With PBE+D3, we obtain for the (11-20) CdZnSeTe surface [R3m, #160] (film thickness 6.6 Å) an electron affinity χ of 3.77 eV.

With DFT (r2SCAN), we obtain for the (010) In₃PAsSb surface [Cm, #8] (film thickness 8.7 Å) a calculated smallest direct gap of 1.281 eV.

With DFT-PBE, we obtain for the (001) rocksalt RbF surface (film thickness 8.6 Å) an average nearest-neighbor distance of 2.844 Å, a slab thickness between the outermost nuclei of 5.728 Å and a shortest interatomic distance of 2.824 Å.

With r2SCAN+rVV10, we obtain for a neutral Ti vacancy defect (5-fold site) in BaCaTi₂O₆ [P4mm, #99] (30-atom supercell, elemental reference states) (remark: doubtful: it includes the strain energy of another functional's geometry) a ΔEf of 14.99 eV.

With DFT-PBEsol, we obtain for the (10-10) 2H-SiC surface [P6₃mc, #186] (8.0 Å slab, dangling bonds saturated with H) a calculated electronic band gap of 2.81 eV. When bulk SiC (2H, P63mc) is measured, the band gap is 3.2 eV.

With DFT (LDA), we obtain for the (100) Pd₂SnGe surface [Pmn2₁, #31] (film thickness 7.1 Å) an average nearest-neighbor distance of 2.495 Å, a slab thickness between the outermost nuclei of 5.377 Å and a shortest interatomic distance of 2.411 Å.

With DFT (LDA), we obtain for the (110) chalcopyrite AgGaS₂ surface [I-42d, #122] (film thickness 8.0 Å) (remark: doubtful: it includes the strain energy of another functional's geometry) a surface energy per unit area of 0.60 J/m2.

With DFT-PBE, we obtain for the (10-10) In₅GaP₆ surface [P31m, #157] (film thickness 12.5 Å) an electron affinity χ of 4.04 eV.

Calculations on the (100) surface of NiFe [C2/m] (16.2 Å film) with DFT-PBE (remark: doubtful: it includes the strain energy of another functional's geometry) yield a surface energy per unit area of 1.91 J/m2.

With DFT (LDA), we obtain for the (010) Cs₂KRbS₆ surface [Cm, #8] (film thickness 7.6 Å) an ionization potential of 4.56 eV.

With DFT-PBE, we obtain for a film with its surfaces parallel to the (11-20) planes of GaAlSbBi (film thickness ~9 Å, plane indexed on the ordered lattice, As replacing the outermost Bi atoms) an electron affinity χ of 4.02 eV.

Calculations on the (11-20) Ga₃As₂Sb surface [P3m1, #156] (film thickness 6.2 Å) with RPBE yield a calculated electronic band gap of 0.49 eV.

Calculations on the (010) surface of orthorhombic CaCl2 [Pnnm] (6.5 Å film) with r2SCAN+D3(BJ) (remark: doubtful: it includes the strain energy of another functional's geometry) yield a surface energy per unit area of 0.40 J/m2.

With DFT-PBEsol, we obtain for the (10-10) surface of wurtzite AlAs [P63mc] (3.5 Å film) a surface energy per unit area of 0.62 J/m2.

With DFT-PBEsol, we obtain for the (11-20) surface of L11 CoPt [R-3m] (6.7 Å film) a mean density of states in a window of roughly ±0.2 eV centred on EF of 1.223 states/eV per atom, a spin polarisation near the Fermi level of -64.24 % and a maximum atom-resolved spin moment of 1.983 μ_B.

With PBEsol+D3(BJ), we obtain for Ba₃Si₄ [P4₂/mnm, #136] (remark: doubtful: it includes the strain energy of another functional's geometry) a heat of formation of -0.54 eV atom⁻¹. As measured, it has a formation enthalpy of -354.9 kJ/mol (powder, Knudsen effusion vapour pressures).